Calculated properties

1. Ag2 Ga1 La2 Si1 (P3m1, no. 156): PBEsol calculated band gap 0.00 eV
2. Sb2 Se2 Te1 (R3m, no. 160), +1% uniaxial strain along [0001], other dimensions held: TASK calculated band gap 0.60 eV
3. ordered CuGaS$_{0.5}$Te$_{1.5}$ (C2, no. 5), +3.6% shear strain between [100] and [010]: r²SCANh calculated band gap 1.38 eV
4. LiAlTe2 (I4/mcm): HSE06 calculated band gap 1.86 eV
5. CoAsO4 (C2/m), at 6 GPa: evGW0@PBEsol calculated band gap 2.87 eV
6. Br6 Ge2 Pb1 (C2/m, no. 12): DD-RSH-CAM calculated band gap 3.54 eV
7. As1 Ge5 W3 (C2, no. 5): HISS calculated band gap 0.00 eV
8. ordered Hf$_{0.75}$Ti$_{0.25}$O$_2$ (C2/m, no. 12), on the lattice of Hf3ZrO8: HSE06 calculated band gap 4.02 eV
9. K2PdSe2 (Immm): PBEsol calculated band gap 0.76 eV
10. zirconium trisulphide (ZrS$_3$) (P2$_1$/m, no. 11): GLLB-SC calculated band gap 2.15 eV [experimental value: band gap = 1.91 eV]
11. As5 Ga5 In1 Sb1 (P3m1, no. 156): HSE06 calculated band gap 0.25 eV
12. CrAlF6 (R-3): PBEsol calculated band gap 1.98 eV
13. Au1 In1 Sn1 (I4/mmm, no. 139): vdW-DF3-opt2 calculated band gap 0.00 eV
14. silver monoiodide (AgI) (Cmme, no. 67): rVV10 calculated band gap 1.73 eV [experimental value: AgI (phase not stated): band gap = 2.8 eV (298 K)]
15. A15 V$_3$Sn (Pm$\bar{3}$n, no. 223): PBEsol+SOC calculated band gap 0.00 eV [experimental value: band gap = 0 eV (A15, a metal, no gap)]
16. Sn3Ge2Si (P3m1): HSE06 (remark: doubtful) calculated band gap 0.26 eV
17. ordered K$_{0.5}$Rb$_{0.5}$HF$_2$ (I422, no. 97), at 4 GPa: HSE06 calculated band gap 9.53 eV
18. Ba1 H1 N1 Sr1 (R3m, no. 160): HSE06 calculated band gap 2.64 eV
19. Li2ZnAsS4 (I-42m): HSE06 calculated band gap 0.00 eV
20. H6 Na1 Os1 Sc1 (F$\bar{4}$3m, no. 216), on the lattice of NaLaOsH6: HSE06 calculated band gap 3.28 eV
21. rock-salt caesium fluoride, +0.8% uniaxial strain along [001]: HSE06@PBE calculated band gap 7.36 eV [experimental value: unstrained CsF (Fm-3m): band gap = 9.9 eV]
22. C4 Hf1 Si1 Ta2 (P3m1, no. 156): HSE06 calculated band gap 0.00 eV
23. V6WMo (Amm2): HSE06 calculated band gap 0.00 eV
24. lithium zinc arsenide (LiZnAs) (R$\bar{3}$m, no. 166): r²SCAN+rVV10 calculated band gap 1.20 eV [experimental value: LiZnAs (F-43m): band gap = 1.5 eV (direct)]